zirconium carbosulfide MAX phase (-3% biaxial strain in the (10-10) plane) was studied in PBEsol, where its V/N equals 14.5 Å^3/atom. Experimentally, unstrained Zr2CS (P63/mmc) has a volume of 15.12 Å³/atom (diffraction).
ZrCo2P2 (P-3m1) was studied in WC, where its V/N equals 13.8 Å^3/atom.
L12 CrNi3 was studied in HSE06 (remark: doubtful: the cell isn't fully relaxed), where its V/N equals 11.5 Å^3/atom.
GeO (P213) was studied in SCAN+rVV10, where its V/N equals 14.2 Å^3/atom.
A15 V3Ge (Pm-3n, No. 223) was studied in HSE12s, where its V/N equals 13.0 Å^3/atom. Experimentally, V3Ge (Pm-3n) has a volume of 13.69 Å³/atom (diffraction).
Rb2In2PbSn (P4mm, No. 99) was studied in r2SCAN, where its V/N equals 36.6 Å^3/atom.
Within vdW-DF3-opt1, anticotunnite lithium oxide (-2.4% biaxial strain in the (001) plane) is found to have a V/N of 7.3 Å^3/atom. In experiments on unstrained Li2O (Fm-3m), the volume is 8.19 Å³/atom (diffraction).
Within HISS, ZnRhF6 (R-3, No. 148) (+2.4% biaxial strain in the (0001) plane) is found to have a V/N of 13.4 Å^3/atom.
NiPtAs2 (P-3m1, No. 164) was studied in PBEsol, where its V/N equals 15.6 Å^3/atom.
Within rVV10, Hg2Te2Se3S (Cm, No. 8) is found to have a V/N of 28.1 Å^3/atom.
zirconium germanate (I41/amd, No. 141) was studied in MACE-MPA-0 (machine-learned potential), where its V/N equals 12.2 Å^3/atom. As measured, ZrGeO4 (I41/a) has a volume of 10.41 Å³/atom (diffraction).
Within PBEsol, CrMn2Ni (P4/mmm, No. 123) (remark: doubtful) is found to have a V/N of 11.3 Å^3/atom.
rock salt zirconium carbide (Fm-3m, No. 225) (-1.5% biaxial strain in the (110) plane) was studied in MS2, where its V/N equals 12.7 Å^3/atom. Experimentally, unstrained ZrC (Fm-3m) has a volume of 12.98 Å³/atom (298 K, diffraction).
Within r2SCAN, CsAuCdSe2 (Cmme) is found to have a V/N of 31.4 Å^3/atom.
BeCu2Br4 (I-42m, No. 121) was studied in rSCAN, where its V/N equals 23.7 Å^3/atom.
Mn4ZnSSeTe3 (Cm, No. 8) was studied in HSE06 (remark: not the ground state), where its V/N equals 28.5 Å^3/atom.